{"formula": "D03 Fe3Ga", "sg": "Fm-3m, No. 225", "observed": "a = 5.812 Å", "xc": "DFT-PBEsol", "unit-cell edge length a [angstrom]": 5.698, "ρ_calc [g/cm3]": 8.520, "⟨dNN⟩ [angstrom]": 2.467, "smallest interatomic separation [angstrom]": 2.467}
{"formula": "SiGeO4", "sg": "Cmmm, No. 65", "case": "point defect Sb_{Ge}, 1 in every 4 substituted", "xc": "DFT-PBE", "unit-cell edge length a [angstrom]": 6.212, "b-axis length [angstrom]": 6.340, "lattice parameter c [angstrom]": 2.865, "average nearest-neighbor distance at the 6-coordinate dopant site [angstrom]": 2.057, "ΔV/V (per-atom volumes) [%]": 6.059}
{"formula": "SbNbS4", "case": "sheet", "xc": "DFT-PBE", "unit-cell edge length a [angstrom]": 3.629, "b-axis length [angstrom]": 6.549, "⟨dNN⟩ [angstrom]": 2.506, "vertical height h between the lowest and highest atoms [angstrom]": 2.888, "average distance between Nb and its 6 nearest neighbours [angstrom]": 2.493}
{"formula": "Cr6CdGe", "sg": "Pm-3, No. 200", "xc": "DFT-PBEsol", "unit-cell edge length a [angstrom]": 4.630, "ρ_calc [g/cm3]": 8.316, "⟨dNN⟩ [angstrom]": 2.217, "average distance between Cd and its 12 nearest neighbours [angstrom]": 2.640}
{"formula": "CdZnTe2", "sg": "P3m1, No. 156", "xc": "DFT-r2SCAN", "unit-cell edge length a [angstrom]": 4.464, "lattice parameter c [angstrom]": 7.395}
{"formula": "Sc2In3Al3N8", "sg": "Cm, No. 8", "xc": "DFT-PBE", "unit-cell edge length a [angstrom]": 12.40, "b-axis length [angstrom]": 3.373, "lattice parameter c [angstrom]": 11.73}
{"formula": "AlSi2", "sg": "R-3m, No. 166", "xc": "DFT-PBEsol", "unit-cell edge length a [angstrom]": 3.635, "lattice parameter c [angstrom]": 13.57, "ρ_calc [g/cm3]": 2.667, "⟨dNN⟩ [angstrom]": 2.504, "average distance between Al and its 8 nearest neighbours [angstrom]": 2.723}
{"formula": "C14 SrMg2", "sg": "P63/mmc", "observed": "a = 6.44, c = 10.49 Å (C14)", "xc": "DFT-PBEsol", "unit-cell edge length a [angstrom]": 6.416, "lattice parameter c [angstrom]": 10.24, "ρ_calc [g/cm3]": 2.477, "⟨dNN⟩ [angstrom]": 3.336, "smallest interatomic separation [angstrom]": 3.165}